Computed values

NbSbTe [P4/nmm, tetragonal], on the lattice of PuSbTe; PBEsol+SOC; density of states within about 0.2 eV of the Fermi level 1.074 states/eV per atom
In2CO [R-3m], +1.6% biaxial strain in the (0001) plane, other dimensions held; vdW-DF2; density of states within about 0.2 eV of the Fermi level 0.158 states/eV per atom
Li2CdSiS2Se2 [Pm, monoclinic]; DD-RSH-CAM; computed band gap 3.53 eV
Zr2NbB4 [Immm, orthorhombic], on the lattice of Ti2NbB4; WC; computed band gap 0.00 eV
Ni3PtCu4 [P2/m, monoclinic]; MACE-MPA-0 (machine-learned potential); shear modulus (Hill average) 69.17 GPa; Young's modulus (Hill average) 182.3 GPa; Poisson's ratio (Hill average) 0.318; longitudinal speed of sound in a polycrystal 4.918 km/s; transverse speed of sound in a polycrystal 2.541 km/s; elastic Debye temperature 368.7 K
ordered Ba0.5Sr0.5TiO3 [P4mm, tetragonal], +0.8% biaxial strain in the (001) plane; r2SCAN; computed smallest direct gap 2.485 eV [measured: Ba0.5Sr0.5TiO3 (alloy, Pm-3m): smallest direct gap = 3.96 eV (film, optical transmittance)]
CsO2Cl [Cmcm, orthorhombic], -3% biaxial strain in the (100) plane; HSE06; computed smallest direct gap 4.581 eV; hole mass (harmonic mean over directions) 2.201 m_e; energy relative to the unstrained cell 2.885 meV/atom; mean in-plane stress, positive in tension -0.543 GPa
LiNi3C [Pm-3m, cubic]; PBEsol; bulk modulus 181 GPa
RuNi6Pd2 [Immm]; PET-OMat-S (machine-learned potential); volume 12.2 Å³ per atom
NbAgCu4 [F-43m, cubic]; PET-OMat-S (machine-learned potential); lowest optical phonon at the zone centre (negative if imaginary) 91.16 cm⁻¹
CdMn2SSe2 [Imm2, orthorhombic], on the lattice of CdZn2SSe2; r2SCAN; largest spin moment on one atom 4.402 μB
ZrPdHg2 [P4/mmm, tetragonal]; PET-OMat-S (machine-learned potential); energy of formation -0.13 eV per atom
NiAgPd2Sn2 [P3m1, trigonal]; SCAN+rVV10; density of states within about 0.2 eV of the Fermi level 0.309 states/eV per atom
GeAs2O7 [P63/m, hexagonal], on the lattice of SiAs2O7; r2SCAN (remark: doubtful); hole mass (harmonic mean over directions) 2.944 m_e
Ga4Al2PSb5 [P3m1, trigonal], +2.25% uniaxial strain along [1-100], other dimensions held; HSE06; computed smallest direct gap 0.283 eV
Hf2Ti4NiSb [Pm, monoclinic], -1.6% biaxial strain in the (100) plane; HSE12s; volume 17.3 Å³ per atom